DFT results

We ran HSE06 hybrid DFT on GaAl3As3Sb (Amm2) and found that its calculated largest gap near EF is 0.913 eV and its calculated occupied-unoccupied gap is 0.913 eV. When Mg11MnB4N12 (I4/mmm) (middle pair) is calculated with DFT (PBEsol), the total spin moment per cell is 10 μ_B, the largest on-site spin moment is 3.737 μ_B and the pair binding energy (negative = bound) is 0.240 eV. We ran DFT-LDA on the (010) gallium niobate surface (#30) (9.3 Å thick) and found that its electron affinity (EA) is 5.7 eV. When Cs5HBr4 (I4/mmm) is calculated with PET-OMat-S (machine-learned potential), the B0 is 10 GPa. We ran WC on Cu3Fe2Ni3 (#65) and found that its electronic density of states near the Fermi level (within about 0.4 eV) is 0.954 states/eV per atom, its spin polarisation near the Fermi level is -68.33 % and its largest on-site spin moment is 2.803 μ_B. When the (100) CdFrP surface (#129) (6.7 Å thick) is calculated with DFT (PBEsol), the E_surf is 0.4 J m-2. We ran BLYP on a neutral vacant Cu site (VCu) in Cu2AgNi (#123) (32-atom supercell) and found that its electronic density of states near the Fermi level (within about 0.4 eV) is 0.748 states/eV per atom. When Pb substituting for Sr in Sr2SnO4 (P42/ncm) (1 in 8) is calculated with HSE06 hybrid DFT, the calculated largest gap near EF is 3.698 eV and the calculated occupied-unoccupied gap is 3.698 eV. In experiments on undoped Sr2SnO4 (Cmce), the optical gap is 4.6 eV (roughly, at an unstated temperature, by optical absorption).